DFT results

C3PbSi2 [#119] was studied in DFT (PBEsol), where its Voigt–Reuss–Hill shear modulus equals 120.5 GPa, its Young's modulus (Voigt–Reuss–Hill average) equals 293.8 GPa, its C11 equals 378.9 GPa, its C12 equals 36.76 GPa and its C13 equals 116.2 GPa.

O6Pb2SnZr [#123] was studied in DFT (PBEsol) (remark: doubtful), where its directionally averaged hole effective mass (harmonic mean) equals 1.605 mₑ.

Ta3AlC2 [P63/mmc] (-1.5% uniaxial strain along [0001]) was studied in DFT (PBE), where its density of electronic states g(E) within roughly 0.4 eV on either side of the Fermi level equals 0.205 states/eV per atom.

Within DFT (PBEsol), L12 TaCo3 [Pm-3m] (remark: without LO-TO splitting) is found to have a highest optical phonon frequency at Γ of 267 cm⁻¹.

IrPt2NiAl4 [Pmm2] (on the lattice of IrCo2NiAl4) was studied in DFT (PBEsol), where its average nearest-neighbor distance equals 2.450 Å and its mean bond length between the Pt site and its 8 nearest neighbours equals 2.532 Å.

ordered Cd0.5Zn0.5S [#156] (under biaxial strain of +1.2% in the (10-10) plane) was studied in DFT (r2SCAN), where its volume equals 22.7 Å³/atom.

AuCrS2 [R-3m] was studied in DFT (PBEsol) (remark: not the ground state), where its net magnetization equals 0.75 μB per atom.

Within MACE-MPA-0 (machine-learned potential), AlN6Sc5 [#146] (remark: doubtful) is found to have a lowest zone-center optical phonon frequency (negative if imaginary) of 98.47 cm⁻¹.

InCl [Cmcm] was studied in DFT (PBE), where its calculated direct band gap equals 1.378 eV.

Within PET-OMat-S (machine-learned potential), CNNbV [#156] (under biaxial strain of -1.5% in the (0001) plane) is found to have a volume of 9.8 Å³/atom.

Within GW (G0W0 from PBE), AlPS4 [#23] is found to have a calculated band gap of 4.26 eV.

Within DFT (PBE), BrFePZn [#6] (under biaxial strain of +0.8% in the (100) plane) is found to have a density of electronic states g(E) within roughly 0.2 eV on either side of the Fermi level of 0.633 states/eV per atom, a maximum atom-resolved spin moment of 2.702 μ_B, an energy relative to the unstrained structure of 0.496 meV/atom and a mean in-plane normal stress in the tension-positive convention of 0.552 GPa.

O4VW [#65] was studied in DFT (PBE) (remark: not the ground state), where its calculated band gap equals 0.00 eV.

Cu3Fe2VO6 [P-3m1] was studied in PBE+U, where its volume equals 11.9 Å³/atom.

Mn2Ir4HgGe [R-3m] was studied in DFT (LDA), where its density of electronic states g(E) within roughly 0.2 eV on either side of the Fermi level equals 0.602 states/eV per atom, its spin polarization P close to the Fermi level equals 83.95 % and its maximum atom-resolved spin moment equals 3.218 μ_B.

C5Ta8 [#166] (under uniaxial strain of -1.5% in the [0001] direction) was studied in DFT (PBE), where its ⟨ε⊥⟩ equals 0.468 %.

Within DFT (r2SCAN), WC-type NNb (at 5 gigapascals) is found to have a density of electronic states g(E) within roughly 0.2 eV on either side of the Fermi level of 0.086 states/eV per atom.

Within DFT (r2SCAN), Ca3ZnO4 [Pm-3m] is found to have a formation energy per atom of -2.75 eV atom⁻¹.

Within DFT (PBE), O6PbSr2Ti [#123] is found to have a bulk modulus K of 126 GPa.

Within rev-vdW-DF2, AlB3N2P2 [#156] is found to have a formation energy per atom of -0.12 eV atom⁻¹.

Within DFT (r2SCAN), β-Si3N4 [P63/m] (+2.4% biaxial strain in the (0001) plane, other dimensions held) is found to have a calculated direct band gap of 4.935 eV. In experiments on unstrained Si3N4 (cubic spinel, Fd-3m), the band gap is 4.8 eV (powder, soft X-ray absorption and emission spectroscopy).

ordered ZrSn0.5Si0.5O4 [#119] was studied in DFT (PBE), where its directionally averaged hole effective mass (harmonic mean) equals 3.528 mₑ.

B2CoNi [#11] was studied in DFT (PBE), where its formation energy per atom equals -0.32 eV atom⁻¹.

Within DFT (PBEsol), ordered CuIn0.5Ga0.5O2 [#164] (remark: doubtful) is found to have a directionally averaged hole effective mass (harmonic mean) of 3.052 mₑ.

Within PBEsol0, cubic O3PbTi [#221] is found to have a calculated band gap of 3.33 eV.

Within DFT (r2SCAN), Hf3N8Si3 [#174] is found to have a directionally averaged hole effective mass (harmonic mean) of 3.456 mₑ.

InB2N3 [Cmcm] (at 4 GPa) was studied in rev-vdW-DF2, where its mass density equals 4.731 g/cm3, its average nearest-neighbor distance equals 1.524 Å and its mean bond length between the In site and its 3 nearest neighbours equals 2.004 Å.

Within DFT (PBEsol), CdIn8Pd [#21] is found to have a density of electronic states g(E) within roughly 0.2 eV on either side of the Fermi level of 0.443 states/eV per atom.

CoMnPt2 [#47] (under uniaxial strain of -3.6% in the [100] direction) was studied in DFT (PBEsol), where its net magnetization equals 0.00 μB per atom.

BaPbHf2O6 [P4/mmm] (at 2.5 GPa) was studied in r²SCAN+rVV10, where its volume equals 14.0 Å³/atom.

Li2TiWF12 [R-3m] (+3% biaxial strain in the (0001) plane) was studied in PBE+D3(BJ) (remark: doubtful), where its directionally averaged hole effective mass (harmonic mean) equals 6.830 mₑ.

Within SCAN, a free-standing 2D crystal of S3Se3Sn2Ti (εxx = +1%, other strain components zero, x ∥ shortest lattice vector) is found to have a calculated direct band gap of 0.871 eV.